First-principles data

At the PET-OMat-S (machine-learned potential) level, 2H-zinc(II) sulfide (+2.4% [11-20]/[1-100] shear strain) (remark: without LO-TO splitting) shows a highest-frequency Γ mode without LO–TO splitting of 322 cm⁻¹. Experiment gives unstrained ZnS (F-43m) a highest zone-centre phonon of 276.9 cm⁻¹ (inelastic neutron scattering at room temperature).
At the DFT-LDA level, fluorite-type cobalt disilicide (uniaxially strained by +1.5% along [110]) (remark: without LO-TO splitting) shows a highest-frequency Γ mode without LO–TO splitting of 353 cm⁻¹.